Simulation summary

DFT-r2SCAN predicts that Gd5Y3O12 (I212121) (remark: the magnetic order is undecided) has a largest local moment of 6.85 μ_B, a magnetisation μ0M of 0.26 T and a magnetic energy difference ΔE = E_other − EFM (lowest-energy other order) of -4 meV per magnetic atom.
r2SCAN+DMFT at 600 K with a fixed double counting predicts that intermetallic CaLu₂Co₉ (R3̄m, rhombohedral) has a relative change in ρ at one-tenth of the assumed scattering rate of 33 % and an electronic thermal conductivity κe in the paramagnetic state at 600 K from DMFT of 15.6 W/mK.
r2SCAN, from the optical spectrum gives Y₅Ge₂O₁₂ (C2/m, monoclinic) a plasma frequency ωp of the free electrons of 0.93 eV.
DFT-r2SCAN predicts that Cu2ZnSnTe3Se (P1) (temperature: 300) has a κL along c at room temperature (r2SCAN-BTE) of 6.79 W/mK.
r2SCAN+U gives Sr2Co(SeO3)3 (P-1) a G of 24 GPa and a tensile modulus of 61 GPa.
a model fitted to full electron-phonon transport (PBEsol, on bands fitted to HSE06's, with spin-orbit coupling) predicts that silver tungsten sulfide (I4̄2m, tetragonal) has a maximum n-type power factor (direction-averaged, from a model fitted to full matrix elements) of 8.7 μW/(cm K²).
r2SCAN+U predicts that manganese chromium vanadium oxide (MnCr₃V₄O₁₆) (P2/m, monoclinic) has a density of 4.01 g/cc and an energy relative to the most stable decomposition products of 10 meV atom⁻¹.
DFT-r2SCAN predicts that Sc₇Ge₂Te₂ (Imm2, orthorhombic) has a formation energy from the elements of -0.91 eV/atom.
r2SCAN+rVV10 gives thallium calcium oxide (TlCa₄O₅) (I4/m, tetragonal) a volume of 14.2 Å³ per atom.
DFT-r2SCAN predicts that molybdenum(III) oxide (R3̄c, rhombohedral) has a phonon MFP at 50% of cumulative κL at room temperature from the Boltzmann transport equation with r2SCAN of 72.8 nm and a Γ_4ph/Γ_total of heat-carrying phonons at room temperature (r2SCAN, BTE) of 1.0 %.
DFT-r2SCAN gives the (010) surface of Ag3AsSe4 (Pmn21) an E_vac − E_VBM of 5.34 eV.
DFT-r2SCAN gives Dy₃CS₂ (C2/m, monoclinic) (spin-orbit: if heavy) a logarithmic average phonon frequency ω_log in r2SCAN, including any spin-orbit correction of 21.0 meV and an electron–phonon coupling constant times mean square phonon energy of 313 meV².
DFT-r2SCAN gives the (1 1 3̄) surface plane of Ti₂ON₂ (P1, triclinic) a specific surface energy of 1.22 J m-2.
DFT-HSE06 gives cesium tetraperoxotantalate (I4̄2m, tetragonal) a formation energy from the elements of -1.43 eV/atom.
r2SCAN+rVV10 predicts that Zn₂Hg₂TeS₃ (C2, monoclinic) has a volume of 24.2 Å³ per atom.
r2SCAN+rVV10 predicts that the (3 3 2) surface plane of erbium gold antimonide (Er₃Au₃Sb₄) (I4̄3d, cubic) (remark: may be polar) has a specific surface energy of 1.21 J m-2.
HSE06+D3 gives FeN₃O₃Cl (P6₃mc, hexagonal) a maximum phonon frequency ω_max at Γ (HSE06, no NAC) of 2007 cm-1, a fraction of the total IR intensity in the strongest line (HSE06) of 85 %, a HSE06 integrated intensity of the strongest infrared band of 4661 km/mol per formula unit, a HSE06 total integrated infrared absorption intensity per unit volume of 39.33 km/mol per Å³ and a HSE06 frequency of the most intense IR mode of 1854 cm-1.
DFT-r2SCAN predicts that intermetallic YCo₃Ni₂ (P6/mmm, hexagonal) has a density of 7.78 g/cc, an energy relative to the most stable decomposition products of 49 meV atom⁻¹, a cohesive energy per atom of 4.75 eV/atom and a density of states at the Fermi energy of 0.90 per eV per atom.
DFT-r2SCAN gives Cd4ZnS5 (Cmc21) a volume of 24.1 Å³ per atom.
DFT-r2SCAN predicts that tetragonal Fe3B (I-4) has a K0 of 190 GPa.
HSE06+D3 gives lithium tin iodide (LiSnI₃) (Cmc2₁, orthorhombic) a total magnetic moment per atom of 0.00 μB/atom.
DFT-r2SCAN predicts that intermetallic La₅Pd₂Al₃ (Cmcm, orthorhombic) has a calculated E_gap of 0.00 eV.
DFT-HSE06 predicts that In₂Cu₂Se₃S (C2, monoclinic) has a calculated Eg^dir of 0.91 eV. As measured, CuInSe1.5S0.5 (alloy, I-42d) has a band gap of 1.1 eV (film, 295 K, optical transmission).
r2SCAN+rVV10 gives strontium gallium germanide (SrGaGe) (P6₃/mmc, hexagonal) a formation energy from the elements of -0.65 eV/atom.
r2SCAN+rVV10 gives SrSn3Se4 (Pm) a G of 20 GPa and a tensile modulus of 49 GPa.
an optimally tuned hybrid with spin-orbit coupling predicts that calcium hafnium oxide (Ca₂HfO₄) (Pbam, orthorhombic) has a calculated E_gap of 6.45 eV.
DFT-r2SCAN gives Ga₃In₂As₃S₃ (P31m, trigonal) a density of 4.66 g/cc, an energy relative to the most stable decomposition products of 39 meV atom⁻¹ and a cohesive energy per atom of 3.35 eV/atom.
DFT-r2SCAN predicts that Ag2BiO3 (Pnn2) has a formation energy from the elements of -0.64 eV/atom.
DFT-r2SCAN gives scandium zirconium germanide (Sc₂Zr₃Ge₄) (P2₁/c, monoclinic) a G of 62 GPa and a tensile modulus of 158 GPa.
DFT-r2SCAN gives the (0 0 1) surface plane of intermetallic Zr₈Al (I4/mmm, tetragonal) a specific surface energy of 1.63 J m-2.
r2SCAN+U predicts that Cr₂YAsO₈ (Cm, monoclinic) has a calculated Eg^dir of 0.24 eV.
DFT-r2SCAN gives the (1 0 0) surface plane of hafnium aluminum germanide (Hf₂AlGe₃) (Amm2, orthorhombic) a specific surface energy of 1.53 J m-2.